{"compound": "Ti3VCr2N6 (titanium vanadium chromium nitride)", "space_group": "C2/m, no. 12", "method": "r²SCAN", "density [g/cm³]": 5.724, "mean distance to the nearest neighbour [Å]": 2.084, "lattice constant a [Å]": 5.209, "lattice constant b [Å]": 8.979, "lattice constant c [Å]": 5.055, "β of the conventional cell [°]": 110.1}
{"compound": "YScSb2O8", "space_group": "I-4m2, no. 119", "method": "HSE", "density [g/cm³]": 5.074, "mean distance to the nearest neighbour [Å]": 1.920, "lattice constant a [Å]": 7.045, "lattice constant c [Å]": 6.665, "mean distance from Sb to its 4 nearest neighbours [Å]": 1.862}
{"compound": "Rh-Mg-In compound Rh3MgIn2", "space_group": "P-3m1, no. 164", "method": "GGA-PBEsol", "density [g/cm³]": 9.931, "mean distance to the nearest neighbour [Å]": 2.708, "lattice constant a [Å]": 4.464, "lattice constant c [Å]": 5.451, "mean distance from In to its 8 nearest neighbours [Å]": 2.727, "mean distance from Mg to its 8 nearest neighbours [Å]": 2.740}
{"compound": "LiSe5S3", "space_group": "P1, no. 1", "method": "rVV10", "density [g/cm³]": 3.772, "mean distance to the nearest neighbour [Å]": 2.163, "lattice constant a [Å]": 5.383, "lattice constant b [Å]": 6.669, "lattice constant c [Å]": 6.767, "mean distance from Se to its nearest neighbour [Å]": 2.148}
{"compound": "Pb5Sn3Se8 (lead tin selenide)", "space_group": "R-3m, no. 166", "method": "r²SCAN", "density [g/cm³]": 7.326, "mean distance to the nearest neighbour [Å]": 3.044, "lattice constant a [Å]": 8.656, "lattice constant c [Å]": 21.21, "mean distance from the Pb site to its 6 nearest neighbours [Å]": 3.080}
{"compound": "diyttrium dioxide sulfide", "space_group": "C2/c, no. 15", "method": "GGA-PBEsol", "density [g/cm³]": 4.840, "mean distance to the nearest neighbour [Å]": 2.329, "lattice constant a [Å]": 9.220, "lattice constant b [Å]": 7.348, "lattice constant c [Å]": 6.557, "β of the conventional cell [°]": 131.6, "experiment": "Y2O2S (trigonal, P-3m1): density 4.86 g/cm³ (293 K)"}
{"compound": "V-Fe-Co-Sn compound VFeCoSn", "space_group": "F-43m, no. 216", "method": "GGA-PBEsol", "density [g/cm³]": 9.101, "mean distance to the nearest neighbour [Å]": 2.564, "lattice constant a [Å]": 5.921, "mean distance from the Sn site to its 8 nearest neighbours [Å]": 2.564}
{"compound": "BeHgCdS3", "space_group": "Imm2", "method": "r²SCAN", "density [g/cm³]": 5.412, "mean distance to the nearest neighbour [Å]": 2.356, "lattice constant a [Å]": 3.827, "lattice constant b [Å]": 3.841, "lattice constant c [Å]": 17.46, "mean distance from the S site to its 4 nearest neighbours [Å]": 2.417}
{"compound": "NaGaH (sodium gallium hydride)", "space_group": "R-3m, no. 166", "method": "r²SCAN", "density [g/cm³]": 3.058, "lattice constant a [Å]": 4.449, "lattice constant c [Å]": 17.81, "mean distance from the Na site to its 4 nearest neighbours [Å]": 2.506}
{"compound": "M'-yttrium orthotantalate", "space_group": "P2/c, no. 13", "method": "r²SCAN", "density [g/cm³]": 7.531, "mean distance to the nearest neighbour [Å]": 1.974, "lattice constant a [Å]": 5.115, "lattice constant b [Å]": 5.460, "lattice constant c [Å]": 5.305, "β of the conventional cell [°]": 96.47, "experiment": "a = 5.109, c = 5.296 Å (powder, synchrotron X-ray diffraction, on the paper's own axes); YTaO4 (M' monoclinic, P2/c): density 7.55 g/cm³ (lightly doped phosphor)"}
{"compound": "MgHgSn2As4", "space_group": "I-4", "method": "r²SCAN", "density [g/cm³]": 5.639, "mean distance to the nearest neighbour [Å]": 2.624, "lattice constant a [Å]": 6.120, "lattice constant c [Å]": 11.98, "mean distance from Hg to its 4 nearest neighbours [Å]": 2.663, "mean distance from Mg to its 4 nearest neighbours [Å]": 2.617}
{"compound": "Mo-Au compound MoAu8", "space_group": "I4/mmm, no. 139", "method": "r²SCAN", "density [g/cm³]": 17.50, "lattice constant a [Å]": 8.705, "mean distance from the Au site to its 12 nearest neighbours [Å]": 2.924}